DFT results

| Compound | Space group | Case | Theory | Remark | Calculated bandgap energy [eV] | measured |
|---|---|---|---|---|---|---|
| BiTeI | P3m1 | - | HSE06 | - | 1.82 | optical gap = 0.39 eV (295 K, absorption) |
| arcanite (dipotassium sulfate) | - | - | vdW-DF-cx | - | 5.63 | - |
| spinel LiTi2O4 | - | - | r2SCANh | - | 0.00 | - |
| germanium-I | - | based on the r2SCAN crystal structure | DD-r2SCANH with spin-orbit coupling | - | 0.52 | - |
| tetragonal thallium indium selenide | I4/mcm | geometry from r2SCAN plus rVV10 nonlocal correlation | PBEsol with ACBN0's U's | - | 1.20 | band gap = 1.22 eV (single crystal, 300 K, indirect) |
| tetragonal rutile tin(IV) oxide | - | - | r2SCAN0 | - | 4.37 | band gap = 3.6 eV (300 K, optical) |
| Ba3GeS5 | Pnma | on the r2SCAN+rVV10 structure | HISS | - | 3.62 | band gap = 3.0 eV (orthorhombic, single crystal) |
| witherite (BaCO3) | Pnma | - | B3LYP | - | 6.52 | - |
| Ba2Cu3O4Cl2 | I4/mmm | - | BLYP | - | 0.00 | - |
| FeSi-type osmium monosilicide | P213 | - | AM05 | - | 0.49 | band gap = 0.34 eV (direct) |
| cesium indium telluride CsInTe2 | C2/c | - | HSE06, corrected for spin-orbit coupling | - | 1.96 | CsInTe2 (I4/mcm): band gap = 2.16 eV |
| trieuropium tetrasulfide | I-43d | - | B3LYP | - | 0.00 | optical gap = 1.7 eV (Th3P4 type, optical absorption edge) |
| MgO | Fm-3m | on the r2SCAN structure | DD-RSH-CAM | - | 8.57 | band gap = 7.8 eV |
| barium mercury sulfide BaHgS2 | Pmc21 | geometry from r2SCAN plus rVV10 nonlocal correlation | an optimally tuned hybrid with spin-orbit coupling | - | 2.35 | - |
| cesium copper iodide Cs3Cu2I5 | Pnma | geometry from r2SCAN plus rVV10 nonlocal correlation | CAM-B3LYP | - | 6.63 | band gap = 3.8 eV (single crystal) |
| half-Heusler ErPdBi | - | - | HSE06 | 4f levels left out | 0.00 | - |
| LiI | Fm-3m | - | HSE06 | - | 5.30 | band gap = 6.1 eV (rock salt, mostly low-temperature values) |
| chalcopyrite magnesium silicon diphosphide | - | - | r2SCANh | - | 2.08 | band gap = 2.34 eV (chalcopyrite, UV-vis-NIR transmittance) |
| Na2Ti2As2O | I4/mmm | - | HSE06 | - | 0.38 | - |
| cesium mercury selenide Cs2HgSe2 | Pbam | geometry from r2SCAN plus rVV10 nonlocal correlation | HSE06 | - | 2.85 | optical gap = 2.9 eV (powder, diffuse reflectance onset) |
| zinc aluminate spinel | - | based on the r2SCAN crystal structure | DD-r2SCANH with spin-orbit coupling | - | 7.75 | - |
| CsNO3 | P31 | - | LDA | - | 3.43 | - |
| 3R-zirconium(II) chloride | R3m | - | PBE0 | - | 2.12 | - |
| AgAsSe2 | R-3m | - | PBE | - | 0.00 | AgAsSe2 (rocksalt (B1), Fm-3m): band gap = 0.9 eV |
| spinel Er2CdS4 | - | based on the r2SCAN crystal structure | LC-ωPBE | 4f levels left out | 6.96 | band gap = 1.8 eV (spinel) |
| Cs2SnI6 | Fm-3m | on the r2SCAN+rVV10 structure | B3LYP | - | 1.08 | - |
| CsGdZnTe3 | Cmcm | on the r2SCAN+rVV10 structure | B3LYP | - | 2.57 | band gap = 2.12 eV (orthorhombic, approximate) |
| Dy4GaSbS9 | Aea2 | based on the r2SCAN crystal structure | r2SCANh | 4f levels left out | 3.18 | band gap = 2.58 eV (orthorhombic) |
| thallium tantalum sulfide TlTaS3 | Pnma | based on the r2SCAN crystal structure | HSE06 with spin-orbit coupling | - | 1.10 | optical gap = 0.78 eV (at an unstated temperature) |
| clinopyroxene LiCrGe2O6 | P21/c | - | revPBE | - | 1.57 | - |
| NaAlGe | P4/nmm | - | r2SCAN0 | - | 0.52 | - |
| Na2Ga2GeS6 | Fdd2 | based on the r2SCAN crystal structure | QSGW with the vertex | - | 4.84 | band gap = 3.1 eV (orthorhombic) |